## K2HfO2(O2) (C2/c)
HSE06 results
calculated VBM–CBM gap: 5.4 eV

## Sr3In2O5Cl2 (Cmc21)
HSE06 results
calculated VBM–CBM gap: 3.4 eV

## Hg2Zn2Se3S (Pc)
DD-r2SCANH with spin-orbit coupling results
calculated VBM–CBM gap: 1.3 eV

## RhZnSb (rhodium zinc antimonide) (R-3m)
r2SCAN+rVV10 results
calculated VBM–CBM gap: 0.0 eV

## LuGeSe3 (P21/c)
r2SCAN+D4 results
calculated VBM–CBM gap: 0.6 eV

## beta-SnSe (Cmcm)
HSE06 results
calculated VBM–CBM gap: 0.5 eV
experiment: SnSe (B29, Pnma): band gap 0.88 eV

## zincospiroffite (Zn2Te3O8)
HSEsol results
calculated VBM–CBM gap: 4.8 eV
experiment: band gap 3.75 eV (single crystal, optical absorption)

## SrY6ThON7 (P4/mmm)
r2SCAN+rVV10 results
calculated VBM–CBM gap: 0.0 eV

## Sr2Si5N8 (Cc)
HSE06 results
calculated VBM–CBM gap: 4.6 eV
experiment: Sr2Si5N8 (Pmn21): optical gap 4.68 eV (at an unstated temperature, by diffuse reflection, on a powder)

## La2O3 (R-3m)
HSE06 results
calculated VBM–CBM gap: 5.2 eV
experiment: La2O3 (P-3m1): band gap 6.0 eV

## CsZn3I7 (cesium zinc iodide) (P3m1)
HSE06 results
calculated VBM–CBM gap: 2.8 eV

## K4ZnAs2 (potassium zinc arsenide) (R-3m)
HSE06 results
calculated VBM–CBM gap: 1.4 eV